Computed values

Calculations on Ni3ZrS3 in R-3 with GGA-PBEsol yield a unit cell dimension a of 6.257 angstrom and a c-axis lattice parameter of 17.87 angstrom.

With HSE, we obtain for PbSrSe2 in P4/mmm a unit cell dimension a of 4.400 angstrom, a c-axis lattice parameter of 6.210 angstrom, a density of 6.253 g/cm^3, a mean nearest-neighbour (NN) spacing of 3.105 angstrom and a minimum distance between any two atoms of 3.105 angstrom.

Calculations on Cr substituting for Si in Ag2ZnSiO4 in Pc (1 in 4) with r²SCAN yield a unit cell dimension a of 5.493 angstrom, a b-axis length of 5.478 angstrom, a c-axis lattice parameter of 8.817 angstrom, an average distance from the impurity site to the 4 nearest atoms of 1.774 angstrom and a relative change in volume per atom of 1.303 %.

Calculations on Al substituting for Mn in Ca3Mn2O7 in Cmc21 (25% Al) with r²SCAN (remark: not the ground state; doubtful) yield a unit cell dimension a of 19.25 angstrom.

Calculations on a chlorine substitutional on tellurium (site 2 of 4) in Cd7Se3Te4 in R3m (1 out of 12) with r²SCAN yield a unit cell dimension a of 4.516 angstrom, a c-axis lattice parameter of 77.15 angstrom, an average distance from the impurity site to the 4 nearest atoms of 2.823 angstrom and a relative change in volume per atom of 0.079 %.

With r²SCAN, we obtain for Ga2CuMg6 in P-62m a unit cell dimension a of 7.736 angstrom and a c-axis lattice parameter of 3.286 angstrom.

Calculations on GaAu2Y3 in P4/mmm with r²SCAN yield a unit cell dimension a of 3.575 angstrom and a c-axis lattice parameter of 10.79 angstrom.

With r²SCAN, we obtain for a phosphorus substitutional on sulfur (next to 3 Cd and 1 Zn) in ZnHgCd2S4 in Pm (P doping level: 25%) a unit cell dimension a of 6.799 angstrom, a b-axis length of 3.894 angstrom, a c-axis lattice parameter of 7.206 angstrom, an average distance from the impurity site to the 4 nearest atoms of 2.494 angstrom and a relative change in volume per atom of -0.459 %.

Calculations on Ni3Ru7 in P-6m2 with GGA-PBEsol yield a unit cell dimension a of 2.661 angstrom and a c-axis lattice parameter of 20.57 angstrom.

With r²SCAN, we obtain for a titanium substitutional on zirconium in Zr2C (dizirconium carbide) in P-3m1 (Ti doping level: 12.5%) a unit cell dimension a of 3.299 angstrom, a c-axis lattice parameter of 5.405 angstrom, an average distance from the impurity site to the 3 nearest atoms of 2.165 angstrom and a relative change in volume per atom of -2.817 %.

Calculations on a lead substitutional on aluminum in AlFe2Ta in P4/mmm (1 out of 8) with r²SCAN yield a unit cell dimension a of 4.142 angstrom, a c-axis lattice parameter of 3.015 angstrom, an average distance from the impurity site to the 8 nearest atoms of 2.622 angstrom and a relative change in volume per atom of 2.022 %.

Calculations on a nickel substitutional on zinc in ZnCoTi2 in P4/mmm (1 out of 8) with r²SCAN yield a unit cell dimension a of 3.039 angstrom, a c-axis lattice parameter of 6.148 angstrom, an average distance from the impurity site to the 14 nearest atoms of 2.831 angstrom and a relative change in volume per atom of 1.229 %.

With GGA-PBEsol, we obtain for a ruthenium substitutional on iron (site 1 of 3) in Ni2Co5Fe3 in Cm (1 out of 9) a unit cell dimension a of 15.19 angstrom, a b-axis length of 2.462 angstrom, a c-axis lattice parameter of 5.885 angstrom, an average distance from the impurity site to the 12 nearest atoms of 2.491 angstrom and a relative change in volume per atom of 0.242 %.

Calculations on a (101)-oriented slab of Pd4Si (approximately 9 Å thick) with GGA-PBEsol yield a unit cell dimension a of 5.522 angstrom, a b-axis length of 7.333 angstrom, a mean nearest-neighbour (NN) spacing of 2.360 angstrom and a z_max − z_min of the atomic positions of 7.820 angstrom.

Measurements on PtCo (P4/mmm) find a = 2.691, c = 3.684 Å (diffraction). Calculations on fct PtCo with r²SCAN yield a unit cell dimension a of 2.674 angstrom and a c-axis lattice parameter of 3.730 angstrom.

Calculations on a tantalum substitutional on strontium in tetragonal strontium hafnate in I4/mcm (1 out of 8) with r²SCAN yield a unit cell dimension a of 5.710 angstrom, a c-axis lattice parameter of 8.198 angstrom, an average distance from the impurity site to the 8 nearest atoms of 2.698 angstrom and a relative change in volume per atom of -1.603 %.

Calculations on an oxygen substitutional on nitrogen (site 2 of 6) in MoW4TaN6 in P3m1 (1 out of 24) with r²SCAN yield a unit cell dimension a of 2.942 angstrom, a c-axis lattice parameter of 19.04 angstrom, an average distance from the impurity site to the 4 nearest atoms of 2.129 angstrom and a relative change in volume per atom of -0.085 %.

With GGA-PBEsol, we obtain for Ga4Mn2Sc in I4/mmm a unit cell dimension a of 6.314 angstrom and a c-axis lattice parameter of 5.115 angstrom.

With r²SCAN, we obtain for a cesium substitutional on barium in CuBaN in P42/mmc (1 out of 8) a unit cell dimension a of 3.751 angstrom, a c-axis lattice parameter of 8.401 angstrom, an average distance from the impurity site to the 4 nearest atoms of 2.968 angstrom and a relative change in volume per atom of 1.113 %.

Calculations on Bi substituting for In in chalcopyrite CuInS2 in I-42d (1 in 8) with r²SCAN yield a unit cell dimension a of 5.553 angstrom, a c-axis lattice parameter of 11.20 angstrom, an average distance from the impurity site to the 4 nearest atoms of 2.694 angstrom and a relative change in volume per atom of 1.740 %.

With r²SCAN, we obtain for Ru substituting for Al in rhombohedral LaAlO3 in R-3c (25% Ru) a unit cell dimension a of 5.424 angstrom, a c-axis lattice parameter of 13.34 angstrom, an average distance from the impurity site to the 6 nearest atoms of 2.033 angstrom and a relative change in volume per atom of 3.905 %.

Calculations on ordered Sn0.0625Si0.4375Ge0.5 in P3m1 with r²SCAN yield a unit cell dimension a of 7.906 angstrom and a c-axis lattice parameter of 6.530 angstrom.

Experimentally, Gd2BiO2 (I4/mmm) has a = 3.918 Å (powder). With GGA-PBEsol, we obtain for Gd2BiO2 in I4/mmm a unit cell dimension a of 3.871 angstrom, a c-axis lattice parameter of 13.48 angstrom, a density of 9.133 g/cm^3, a mean nearest-neighbour (NN) spacing of 2.501 angstrom and a minimum distance between any two atoms of 2.243 angstrom.

Calculations on Ni2PtTi2 in P4/mbm with r²SCAN yield a unit cell dimension a of 6.763 angstrom, a c-axis lattice parameter of 2.926 angstrom, a density of 10.13 g/cm^3, a mean nearest-neighbour (NN) spacing of 2.454 angstrom and a minimum distance between any two atoms of 2.396 angstrom.

Calculations on a phosphorus substitutional on carbon in W2HfC2 in R-3m (1 out of 14) with r²SCAN yield a unit cell dimension a of 3.129 angstrom, a c-axis lattice parameter of 22.42 angstrom, an average distance from the impurity site to the 6 nearest atoms of 2.464 angstrom and a relative change in volume per atom of 2.749 %.

Calculations on a palladium substitutional on iridium (next to 12 Ir) in Ir3Ru in P-6m2 (1 out of 27) with r²SCAN yield a unit cell dimension a of 2.725 angstrom, a c-axis lattice parameter of 8.753 angstrom, an average distance from the impurity site to the 12 nearest atoms of 2.748 angstrom and a relative change in volume per atom of 0.118 %.

Calculations on an yttrium substitutional on scandium (site 1 of 2) in Al3GaSc2N6 in P4mm (1 out of 8) with r²SCAN yield a unit cell dimension a of 3.041 angstrom, a c-axis lattice parameter of 12.72 angstrom, an average distance from the impurity site to the 6 nearest atoms of 2.243 angstrom and a relative change in volume per atom of 1.846 %.

Calculations on a rhenium substitutional on silicon in rutile-type silicon dioxide (1 out of 16) with r²SCAN yield a unit cell dimension a of 4.208 angstrom, a c-axis lattice parameter of 2.710 angstrom, an average distance from the impurity site to the 6 nearest atoms of 1.946 angstrom and a relative change in volume per atom of 2.637 %.

With r²SCAN, we obtain for a niobium substitutional on germanium in Ga2Ge2O7 in C2/m (1 out of 6) a unit cell dimension a of 6.464 angstrom, a b-axis length of 8.241 angstrom, a c-axis lattice parameter of 5.100 angstrom, an average distance from the impurity site to the 4 nearest atoms of 1.865 angstrom and a relative change in volume per atom of 5.069 %.

Calculations on an arsenic substitutional on silicon in reidite (zirconium orthosilicate) in I41/a (1 out of 4) with HSE yield a unit cell dimension a of 4.797 angstrom, a c-axis lattice parameter of 10.49 angstrom, an average distance from the impurity site to the 4 nearest atoms of 1.806 angstrom and a relative change in volume per atom of 2.835 %.

With r²SCAN, we obtain for NbTiZrN3 in I4mm a unit cell dimension a of 3.130 angstrom and a c-axis lattice parameter of 13.35 angstrom.

With r²SCAN, we obtain for a cobalt substitutional on copper in CuPd3 in Pm-3m (1 out of 8) a unit cell dimension a of 3.839 angstrom, an average distance from the impurity site to the 12 nearest atoms of 2.715 angstrom and a relative change in volume per atom of 0.164 %.